BaSrMg2Bi4 (space group I4mm), (100) surface, 4.6 Å film | SOGGA | ionization energy: 3.97 eV
monoclinic ordered Mg0.25Cd0.25Zn0.5Se(010) (space group Cm), 4.1 Å thick layer | LDA | ionization energy: 6.06 eV
Sc2Te3 (space group Immm), (010) surface, 11.5 Å film | HSE06 | ionization energy: 5.54 eV
Mg2Pb2Se3Te (space group P1), (010) surface, 10.4 Å film | PBEsol (remark: doubtful: the cell's symmetry or starting geometry may have kept it from a lower structure) | ionization energy: 4.74 eV
orthorhombic ordered W0.5Mo0.5Te2 (space group Cmm2), 2D slab, 1 ML | rVV10 | ionization energy: 4.92 eV
orthorhombic CsK2CdF5(010) (space group Immm), 9.6 Å thick layer | r2SCAN | ionization energy: 6.77 eV
orthorhombic ZnVO3(001) (space group Pnma), 7.5 Å thick layer | HSE06 | ionization energy: 6.20 eV
monoclinic ordered Cd0.2Zn0.8Te(010) (space group Cm), 4.3 Å thick layer | PBEsol | ionization energy: 5.36 eV
trigonal ordered Cs0.5K0.5CdP(11-20) (space group P-3m1), 6.6 Å thick layer | LDA | ionization energy: 3.85 eV
rhombohedral ordered In0.2Al0.8P0.6Sb0.4(11-20) (space group R3m), 6.2 Å thick layer | PBEsol | ionization energy: 5.18 eV
Hf2SnS5Se, neutral Se-on-S antisite (site 2 of 5) in a sheet, simulation box of 27 atoms | LDA | ionization energy: 6.46 eV
rhombohedral Cs3GaF6(11-20) (space group R-3), 13.4 Å thick layer | r2SCAN | ionization energy: 7.10 eV
rhombohedral Rb3K2AgSb2(11-20) (space group R-3m), 9.1 Å thick layer | r2SCAN | ionization energy: 2.75 eV
orthorhombic lanthanum yttriate(001) (space group Pnma), 5.8 Å thick layer | PBEsol | ionization energy: 5.25 eV
monoclinic ditin trisulfide (Sn2S3) (space group P21/m), 2D slab, 2L | r²SCAN+rVV10 | ionization energy: 5.73 eV; vs lab value: Sn2S3 (Pnma): ionisation energy 4.66 eV (single crystal, XPS valence band edge and secondary electron cutoff)
orthorhombic ordered Cs0.5K0.5C(010) (space group Pnma), 5.9 Å thick layer | r2SCAN | ionization energy: 3.20 eV
tetragonal NaAlSi(100) (space group P4/nmm), 12.3 Å thick layer | r2SCAN | ionization energy: 3.45 eV
monoclinic ordered In0.5Al0.5Se(001) (space group C2/c), 22.1 Å thick layer | TASK | ionization energy: 5.07 eV
rhombohedral platinum(IV) selenide (PtSe2) (space group R-3m), 2D slab, 3L | r²SCAN+rVV10 | ionization energy: 5.47 eV
RaGaAs (space group P3m1), (11-20) surface, 6.5 Å film | HISS | ionization energy: 3.10 eV
monoclinic CsHgBrI2(010) (space group P21/m), 6.7 Å thick layer | v2-sregTM | ionization energy: 6.40 eV
monoclinic Cu2HfSSe2(001) (space group C2/m), 6.6 Å thick layer | r2SCAN | ionization energy: 4.46 eV
monoclinic TaWReS6 (space group Cm), 2D slab, 2L | HSE06+D3(BJ) (remark: doubtful) | ionization energy: 5.72 eV
orthorhombic ordered AlP0.6Sb0.4(100) (space group Imm2), 4.1 Å thick layer | HISS | ionization energy: 6.39 eV